## ReMoS2Se2, two-dimensional (2D) nanosheet, under an in-plane biaxial strain of +1.5%
PBEsol results
density of states within about 0.2 eV of the Fermi level: 0.520 states/eV per atom
energy relative to the unstrained cell: 4.432 meV/atom
mean in-plane stress, positive in tension: 1.570 N/m

## monoclinic MnCdTe2 [Cm, monoclinic], uniaxial strain ε = -1.5% along [010]
PBEsol results
longest distance from Cd to its first shell of neighbours: 2.799 Å
mean transverse strain: 0.551 %

## beta-tridymite SiO2 [P63/mmc], +0.8% uniaxial strain along [0001]
PBEsol results
lowest optical phonon at the zone centre (negative if imaginary): -81.70 cm⁻¹

## hexagonal MnInO3 [P63/mmc, hexagonal], AFM, alternating (0001) planes
r2SCAN results
density of states within about 0.2 eV of the Fermi level: 0.108 states/eV per atom
largest spin moment on one atom: 3.262 μB
experiment: MnInO3 (hexagonal manganite, P63cm): ordered moment 3.25 μB (for Mn, 1.5 K, neutron powder diffraction)

## cubic double perovskite GaSr2SbO6, (110)-plane biaxial strain: -1%
rSCAN results
mean electron effective mass: 0.23 m_e

## Ru
PBE results
volume: 13.7 Å³/atom
experiment: volume 13.55 Å³/atom (diffraction)

## triclinic SnCd2GeAs4 [P1, triclinic]
PET-OMat-S (machine-learned potential) results
shear modulus (Hill average): 18.95 GPa
Young's modulus (Hill average): 49.96 GPa
highest zone-centre vibration of the computed cell: 238.2 cm⁻¹
energy relative to the I-4 order: 43.69 meV/atom
Poisson's ratio (Hill average): 0.318
longitudinal speed of sound in a polycrystal: 3.678 km/s

## NiTe [P63/mmc]
PBE results
density of states within about 0.2 eV of the Fermi level: 0.586 states/eV per atom

## NbMo2ReS8 [P-6m2]
LDA results
volume: 17.0 Å³/atom

## CsCl-type MoTa
PBEsol results
density: 14.12 g/cm³
mean distance to the nearest neighbour: 2.766 Å
lattice constant a: 3.194 Å
mean distance from the Ta site to its 8 nearest neighbours: 2.766 Å

## monoclinic MnLi2O3, uniaxial strain ε = -1.6% along [010]
PBE+U results
theoretical band gap: 2.75 eV
experiment: unstrained MnLi2O3 (C2/m): band gap 2.17 eV (powder, diffuse reflectance)

## rhombohedral OsLiO3 [R-3c, rhombohedral], (10-10)-plane biaxial strain: +1.5%
PBEsol results
volume: 9.9 Å³/atom

## Cd2SeTe [R-3m]
PET-OMAD-S (machine-learned potential) results
formation energy: -0.35 eV/atom

## quartz-type BPO4 [P3121, trigonal]
PBE0@PBE results
theoretical band gap: 10.05 eV

## hexagonal CdTe, wurtzite starting geometry
WC results
volume: 33.9 Å³/atom
experiment: CdTe (F-43m): volume 34.01 Å³/atom (diffraction)

## Sb2SeTe2, two-dimensional (2D) nanosheet, under an in-plane biaxial strain of +2.4%
HSE06@PBE results
remark: doubtful
ionization energy: 5.26 eV

## trigonal Ga3AlSb4 [P3m1, trigonal]
PBE results
volume: 30.1 Å³/atom

## cubic SnSrO3 [Pm-3m, cubic], pressure: 20 GPa
PBEsol results
volume: 12.1 Å³/atom
experiment: SnSrO3 (Pnma) at ambient pressure: volume 13.07 Å³/atom (diffraction)

## cubic SnNi2Ag [F-43m, cubic]
SCAN results
theoretical band gap: 0.00 eV

## monoclinic Pt3Ti5Si8 [Pm, monoclinic]
PBEsol results
volume: 14.5 Å³/atom

## trigonal Al2TaW [P3m1, trigonal]
PET-MAD-S 1.6 (machine-learned potential) results
remark: without LO-TO splitting
highest zone-center phonon frequency: 399 cm-1

## BiSb5Se3Te6, two-dimensional (2D) nanosheet
PBE results
electron affinity: 4.31 eV

## tetragonal GeSi5N8 [I-4, tetragonal]
MACE-MPA-0 (machine-learned potential) results
volume: 10.1 Å³/atom

## orthorhombic Mn3SeTe2 [Imm2, orthorhombic]
PBEsol results
density: 4.890 g/cm³
mean distance to the nearest neighbour: 2.576 Å
lattice constant a: 4.298 Å
lattice constant b: 12.94 Å
lattice constant c: 6.093 Å
mean distance from the Mn site to its 4 nearest neighbours: 2.640 Å

## cubic PdNi3Mn4 [Im-3m, cubic]
SevenNet-0 (machine-learned potential) results
volume: 13.5 Å³/atom

## tetragonal WTi [P4/mmm, tetragonal]
PBE results
volume: 16.4 Å³/atom

## monoclinic AlGa2As3 [Cm, monoclinic], ordering with Cm symmetry, 50% of pairs unlike
r2SCAN results
remark: doubtful: it includes the strain energy of another functional's geometry
formation energy: -0.51 eV/atom

## orthorhombic Sn8AuPd [C222, orthorhombic], uniaxial strain ε = +3% along [010]
LDA results
density of states within about 0.2 eV of the Fermi level: 0.395 states/eV per atom
energy relative to the unstrained cell: 3.374 meV/atom
uniaxial stress, positive in tension: 1.598 GPa

## VPtNi [Imm2], +2% uniaxial strain along [100]
PBEsol results
volume: 12.7 Å³/atom

## orthorhombic TaTiLi2 [Pmm2, orthorhombic]
r2SCAN results
density of states within about 0.2 eV of the Fermi level: 0.642 states/eV per atom
mean Fermi velocity: 4.292 10⁵ m/s

## rhombohedral Si2GeSn [R3m, rhombohedral], uniaxial strain ε = +0.8% along [1-100]
r2SCAN results
remark: doubtful: differences from other cells or methods may come from unequal k-meshes, smearings or other settings; without LO-TO splitting
highest zone-center phonon frequency: 388 cm-1

## rhombohedral CuHgSTe [R3m, rhombohedral]
PBE results
formation energy: -0.05 eV/atom